Formula & Symmetry & Case & Method & Remark & Result & measured \\
\hline
CaCuAuGeS$_{4}$ & C2, No. 5 & - & PET-OMAD-S+D3(BJ) (machine-learned potential) & - & energy of formation -0.78 eV per atom & - \\
W$_{2}$Mo$_{2}$CrN$_{5}$ & P3m1, No. 156 & ε_[0001] = -0.75%, uniaxial & DFT (LDA) & - & density of states within about 0.2 eV of the Fermi level 0.638 states/eV per atom & - \\
Pd$_{2}$Sn$_{3}$ & P6$_{3}$/mmc, No. 194 & - & DFT-PBEsol & - & lowest optical phonon at the zone centre (negative if imaginary) 43.73 cm⁻¹ & - \\
VMnCo4Ga2 & R3m & R3m order with 75% unlike pairs & DFT-r2SCAN & doubtful & energy of formation -0.28 eV per atom & - \\
orthorhombic LaInO$_{3}$ & - & under biaxial strain of -1.2% in the (001) plane & PET-OMAD-S (machine-learned potential) & - & volume 14.0 Å³ per atom & unstrained LaInO3 (Pnma): volume = 13.97 Å³/atom (295 K, diffraction) \\
GaIn3N2Sb2 & Pm & +2.4% uniaxial strain along [001] & DFT-HSE06 & - & calculated band gap 0.00 eV & - \\
Cu$_{4}$P$_{2}$O$_{9}$ & Pnma, No. 62 & at the lattice parameters of Ni$_{4}$P$_{2}$O$_{9}$ & DFT-r2SCAN & - & lowest optical phonon at the zone centre (negative if imaginary) 42.33 cm⁻¹ & - \\
ordered Hf$_{0.25}$Ti$_{0.75}$Al$_{2}$ & Cm, No. 8 & - & PET-OMat-S (machine-learned potential) & - & bulk modulus 104 GPa & - \\
L12 TiPd$_{3}$ & Pm$\bar{3}$m, No. 221 & under biaxial strain of -3% in the (111) plane & GW (G0W0@PBE) & - & density of states within about 0.2 eV of the Fermi level 0.272 states/eV per atom; mean Fermi velocity 3.121 10⁵ m/s & - \\
ordered Ta$_{0.5}$Nb$_{0.5}$C & C2/m, No. 12 & C2/m-ordered & DFT-PBEsol & - & volume 11.0 Å³ per atom & - \\
pre-perovskite PbTiO3 & I4/m & - & HSEsol & - & calculated smallest direct gap 3.445 eV & - \\
N$_{3}$Cl & Cmc2$_{1}$, No. 36 & under an applied pressure of 1 GPa & HSE06+D3 & - & longest distance from Cl to its first shell of neighbours 1.717 Å; change in volume -9.939 % & - \\
In$_{2}$ZrCl$_{6}$ & P$\bar{3}$1m, No. 162 & - & DFT-r2SCAN & doubtful & mean electron mass 1.96 electron masses & - \\
hexagonal WSi$_{2}$ & - & +2% uniaxial deformation along [0001], cell otherwise fixed & DFT-PBEsol & - & onset of strong absorption (10 per μm) 1.178 eV; reflectance at 589 nm 54.41 %; refractive index at 589 nm 4.988; extinction coefficient at 589 nm 2.812; refractive index at 193 nm 2.195; extinction coefficient at 193 nm 3.677 & unstrained WSi2 (C11b, I4/mmm): refractive index = 1.159 (single crystal, at 193.7 nm, in the basal plane, reflectivity and ellipsometry) \\
TaV$_{2}$Ni$_{6}$Hg$_{3}$ & Cmmm, No. 65 & - & PET-OMat-S (machine-learned potential) & - & volume 14.4 Å³ per atom & - \\
Gd$_{2}$CN$_{2}$O$_{2}$ & P$\bar{3}$m1, No. 164 & under biaxial strain of -0.75% in the (0001) plane & PBEsol+SOC & - & net moment 1.99 μB per atom & - \\
Sn6S2OTe3 & C2/m & - & DFT-PBEsol & - & volume 25.4 Å³ per atom & - \\
InGa$_{4}$AlN$_{6}$ & Pmm2, No. 25 & - & HSEsol & - & calculated band gap 2.52 eV & - \\
KAgCrO4 & I-4 & - & PET-MAD-S 1.6 (machine-learned potential) & doubtful: it relaxed to a cell whose proportions differ from the given one's by over 8% & lowest optical phonon at the zone centre (negative if imaginary) 38.89 cm⁻¹ & - \\
CaHgPH & P6$_{3}$mc, No. 186 & - & DFT-PBEsol & - & energy of formation -0.52 eV per atom & - \\
HfScAl & P6$_{3}$/mmc, No. 194 & - & DFT-PBEsol & - & calculated band gap 0.00 eV & - \\
BaCa$_{2}$Sn & Cmcm, No. 63 & under biaxial strain of -0.8% in the (001) plane & DFT-HSE06 & - & volume 40.3 Å³ per atom & - \\
tetragonal CaTiO3 & I4/mcm & - & DFT-HSE06 & - & calculated band gap 3.82 eV & CaTiO3 (Pnma): band gap = 3.49 eV \\
Ag$_{2}$PuCl$_{6}$ & C2/m, No. 12 & - & DFT-PBEsol & without LO-TO splitting & top optical phonon 279 cm⁻¹ & - \\
Cu3Au-type SnNi$_{3}$ & - & - & DFT-PBEsol & - & volume 12.4 Å³ per atom & volume = 13.03 Å³/atom (diffraction) \\
V$_{4}$ZrS$_{10}$ & P$\bar{3}$m1, No. 164 & under biaxial strain of -2% in the (0001) plane & r²SCAN+rVV10 & - & lattice constant a 3.291 Å; lattice constant c 28.89 Å; density 3.771 g/cm³; mean distance to the nearest neighbour 2.391 Å; shortest distance from S to its first shell of neighbours 2.365 Å; longest distance from S to its first shell of neighbours 2.495 Å & - \\
GdZnSi & P$\bar{6}$m2, No. 187 & - & HISS & - & volume 20.1 Å³ per atom & - \\
ordered FeS$_{0.25}$Te$_{0.75}$ & P4mm, No. 99 & under biaxial strain of +3% in the (001) plane & PBEsol+DMFT & - & largest lasting moment of a d shell in the paramagnet 1.823 μB; largest instantaneous moment of a d shell 2.368 μB; mass enhancement of the quasiparticles 3.755 & - \\
U2Hf & P6/mmm & - & rMS-RPBEl & - & density of states within about 0.2 eV of the Fermi level 1.742 states/eV per atom; mean Fermi velocity 2.187 10⁵ m/s & - \\
Ti$_{5}$WCu$_{4}$ & P4/mmm, No. 123 & - & DFT-r2SCAN & - & net moment 0.35 μB per atom & - \\
Tl$_{2}$SnF$_{2}$Cl$_{4}$ & C2/m, No. 12 & - & r²SCAN+rVV10 & - & hole mass (harmonic mean over directions) 0.753 m_e & - \\
LaVMnP$_{2}$ & I$\bar{4}$m2, No. 119 & - & DFT-r2SCAN & doubtful & density of states within about 0.2 eV of the Fermi level 0.469 states/eV per atom; spin polarisation near the Fermi level -33.27 %; shear modulus (Hill average) 46.24 GPa; Young's modulus (Hill average) 118.0 GPa; elastic constant C11 154.4 GPa; elastic constant C12 52.53 GPa & - \\